Computed values

PET-OMAD-S (machine-learned potential) run on LuInP2O8 (I-4m2) finished: isotropic shear modulus μ (Hill approximation) = 64.17 GPa, Young's modulus E in the Hill approximation = 162.4 GPa, frequency of the highest optical mode at Γ in the computed cell = 1032 cm⁻¹, enthalpy of mixing ΔH_mix from the I41/amd end members LuPO4 and InPO4 = 6.895 meV atom⁻¹, Hill-averaged Poisson ratio = 0.265, isotropic aggregate V_P = 5.857 km s⁻¹
DFT (r2SCAN) run on Cd2SnGeP4 (I-4), (100) biaxial strain, ε = +1.2% finished: calculated electronic band gap = 0.96 eV
DFT (r2SCAN) run on copper zinc tin sulfide (P-42m) finished: calculated smallest direct gap = 0.275 eV
PET-OMAD-S+D3(BJ) (machine-learned potential) run on InGa4P3Sb2 (R3m), +3% biaxial (0001) strain at constant perpendicular cell length finished: lowest ω_opt(Γ) (< 0 if imaginary) = 34.33 cm⁻¹
AM05 run on LaRh2Zn2B (P4/mmm) finished: ΔH_f = -0.54 eV/atom
GFN1-xTB (tight binding) run on bulk Janus 3R-MoSSe, P = 6 GPa (remark: doubtful: it relaxed to a cell whose proportions differ from the given one's by over 8%) finished: volume = 17.2 Å³/atom
M06-2X run on Ba4Hf3ZrO12 (P4/mmm) finished: calculated electronic band gap = 8.19 eV
DFT (r2SCAN) run on PtAl (P4/nmm) finished: density of states N(E) averaged over approximately E_F ± 0.2 eV = 0.253 states/eV per atom, average Fermi velocity = 10.76 10⁵ m/s, intraband plasma frequency ω_p (isotropic average) = 7.572 eV, Drude ħω_p (ab-plane component) = 7.634 eV, c-axis Drude plasma frequency = 7.448 eV, bulk resistivity × MFP, directional mean = 9.813 10⁻¹⁶ Ω m²
GLLB-SC run on Cs2KRbPt2C4 (Cm), (010) biaxial strain, ε = -2% finished: calculated smallest direct gap = 2.555 eV
DFT (r2SCAN) run on HfScAg8 (P4/m) finished: volume = 17.7 Å³/atom
r2SCAN+D3(BJ) run on BiGaSeO6 (P312) finished: ΔH_f = -1.27 eV/atom
DFT (r2SCAN) run on GeP2 (Pa-3) finished: volume = 17.7 Å³/atom
hybrid DFT (HSE06) run on Ti3WAl2 (P4/mmm) finished: volume = 16.0 Å³/atom
DFT-PBEsol run on Ta2GeSi3 (Amm2) finished: lowest ω_opt(Γ) (< 0 if imaginary) = 116.0 cm⁻¹, electron-phonon mass enhancement parameter λ = 0.276, electronic mean free path ℓ at 300 K = 13.63 nm
optB88-vdW run on Sc2As (P-62m) finished: ΔH_f = -0.99 eV/atom
HISS run on Cd5HgS2Te4 (P3m1) finished: calculated electronic band gap = 1.04 eV
DFT-PBEsol run on WRuPtPd (Pmmm) finished: incompressibility = 305 GPa
hybrid DFT (HSE06) run on Pb5CdS6 (P-3m1) finished: ΔH_f = -0.57 eV/atom
DFT (r2SCAN) run on HfPd2 (P6/mmm) (remark: without LO-TO splitting) finished: ω_max(Γ) = 217 cm⁻¹
mBEEF run on silver dithionate (P21/m) finished: electron effective mass = 1.15 m₀
DFT-PBEsol run on β-tin(II) telluride finished: volume = 31.0 Å³/atom [observed: volume = 31.55 Å³/atom (diffraction)]
mBEEF run on TaNbMoPd (F-43m) finished: density of states N(E) averaged over approximately E_F ± 0.2 eV = 1.076 states/eV per atom, average Fermi velocity = 3.589 10⁵ m/s
hybrid DFT (HSE06) run on Mg6La4CdAg (Fmm2) finished: calculated electronic band gap = 0.00 eV
DFT-PBEsol run on TaMoSi (Cmcm) finished: density of states N(E) averaged over approximately E_F ± 0.2 eV = 0.502 states/eV per atom, isotropic shear modulus μ (Hill approximation) = 97.50 GPa, Young's modulus E in the Hill approximation = 256.8 GPa, intraband plasma frequency ω_p (isotropic average) = 4.369 eV, bulk resistivity × MFP, directional mean = 13.28 10⁻¹⁶ Ω m², Hill-averaged Poisson ratio = 0.317
hybrid DFT (HSE06) run on CaLaIrGa (Amm2) finished: ΔH_f = -0.63 eV/atom
DFT-PBEsol run on SrNbNO2 (P4mm) finished: isotropic shear modulus μ (Hill approximation) = 63.61 GPa, Young's modulus E in the Hill approximation = 160.5 GPa, C11 = 308.2 GPa, C12 = 95.35 GPa, C13 = 91.24 GPa
optB88-vdW run on Y10ZnIn (I4/mmm) finished: density of states N(E) averaged over approximately E_F ± 0.4 eV = 1.446 states/eV per atom
DFT-PBEsol run on Cu2Al2SO3 (Pm) finished: isotropic shear modulus μ (Hill approximation) = 39.76 GPa, Young's modulus E in the Hill approximation = 108.8 GPa, frequency of the highest optical mode at Γ in the computed cell = 645.8 cm⁻¹, Hill-averaged Poisson ratio = 0.368, isotropic aggregate V_P = 6.257 km s⁻¹, transverse elastic wave velocity in the polycrystal = 2.856 km s⁻¹
DFT-PBEsol run on Sc3Au2Cu (P4/mmm) finished: incompressibility = 110 GPa
DFT (r2SCAN) run on Au2CuAgIn8 (I4/mmm) finished: density of states N(E) averaged over approximately E_F ± 0.4 eV = 0.318 states/eV per atom, frequency of the highest optical mode at Γ in the computed cell = 162.8 cm⁻¹, enthalpy of mixing ΔH_mix from the P4/mmm end members AuCuIn4 and AuAgIn4 = 0.828 meV atom⁻¹
hybrid DFT (HSE06) run on Be2SnGeP4 (I-4) finished: calculated smallest direct gap = 1.873 eV
DFT-PBEsol run on Ra4BiP3H4 (R3m) (remark: without LO-TO splitting) finished: ω_max(Γ) = 2106 cm⁻¹